When InAl2P3 in Imm2 is calculated with r2SCAN, the bulk modulus B_0 is 83 GPa.
When Ti3Nb2C4 in C2/m is calculated with r2SCAN, the crystal density is 5.98 g cm⁻³, the E_compound − E_competing phases is 4 meV/atom, the cohesive energy per atom is 7.24 eV/atom and the total density of states (TDOS) at E_F is 0.31 per eV per atom.
We ran r2SCAN on BaSr2Br6 in P-31m and found that its net magnetic moment μ is 0.00 Bohr magnetons per atom.
We ran r2SCAN+DMFT at 600 K with a fixed double counting on Ta6Fe7 in R-3m and found that its spectral weight on magnetic ions normalised to the total at the poorer edge of the DMFT energy gap, assigned 0 if there is no gap or a broad band sets it is 0.00 %.
When Na6TeO6 in R-3 (ion: Na, by: vacancy, directions: 1) is calculated with a learned potential (on structures that it relaxed and DFT didn't), the ML-potential V_Na hopping barrier E_mig for the easiest percolating pathway is 0.38 eV.
When NaYPd6O8 in Pm-3 is calculated with HSE06, the calculated direct gap E_g^dir is 0.46 eV.
When AuTaS2 in P-6m2 is calculated with r2SCAN, the net magnetic moment μ is 0.00 Bohr magnetons per atom.
When half-Heusler LiMgSb in F-43m is calculated with r2SCAN, the rigidity modulus is 29 GPa and the modulus of elasticity is 71 GPa.
When Sr3Rh2O7 in I4/mmm is calculated with r2SCAN+DMFT at 600 K, the spectral weight on magnetic ions normalised to the total at the poorer edge of the DMFT energy gap, assigned 0 if there is no gap or a broad band sets it is 0.00 %.
When RaMo2TeO9 in P21 is calculated with G₀W₀@HSE06, the minimum direct G0W0 band gap (HSE06 starting point) is 5.19 eV and the E_g^dir − E_g (HSE06+G0W0) is 0.04 eV.
We ran r2SCAN on the (111) surface plane of Ti6PtSb in Pm-3 and found that its work function φ is 3.45 eV.
When CaGeTe2 in P4/mmm is calculated with r2SCAN+rVV10, the bulk modulus B_0 is 48 GPa.
We ran r2SCAN on Sc7Ge2Te2 in Imm2 (non-spin-polarized) and found that its rigidity modulus is 42.8 GPa and its modulus of elasticity is 108 GPa.
When Na2MgGeO4 in I-4 is calculated with r2SCAN, the net magnetic moment μ is 0.00 Bohr magnetons per atom.
We ran r2SCAN on CaZn in Cmcm and found that its formation energy is -0.25 eV/atom.
We ran r2SCAN+rVV10 on orthorhombic SiAs2 in Pbam and found that its cell volume per atom is 23.3 Å³ per atom. As measured, SiAs2 (Pa-3) has a volume of 18.21 Å³/atom (diffraction).
When the (01-12) surface of SrNi4O8 in R-3m is calculated with r2SCAN, the surface energy σ is 0.85 J/m^2.
When LaBi2O4Br in P4/mmm is calculated with HSE06, the calculated direct gap E_g^dir is 2.87 eV and the calculated band gap with SOC is 1.86 eV.
We ran r2SCAN on the (041) surface plane of Er3Fe2Si3 in Cmcm and found that its surface energy σ is 1.41 J/m^2.
When ordered GaSb0.25As0.75 in P-43m is calculated with HSE06, the HSE06 bulk modulus is 66 GPa, the elastic shear modulus μ at the HSE06 level is 44 GPa and the Young's modulus calculated with HSE06 is 107 GPa.
When the (110) surface plane of Ta2WOs in Fm-3m is calculated with r2SCAN, the work function φ is 4.80 eV.
When LiPtH3 in Cmcm is calculated with r2SCAN, the crystal density is 7.28 g cm⁻³, the E_compound − E_competing phases is 89 meV/atom, the cohesive energy per atom is 3.15 eV/atom and the total density of states (TDOS) at E_F is 0.06 per eV per atom.
When rocksalt HgPo is calculated with r2SCAN, the rigidity modulus is 15 GPa and the modulus of elasticity is 41 GPa.
We ran the RPA on formation and cohesion (on r2SCAN's orbitals) on ScCo2Si2 in I4/mmm (remark: from ferromagnetic hcp Co) and found that its RPA formation energy is -0.69 eV/atom.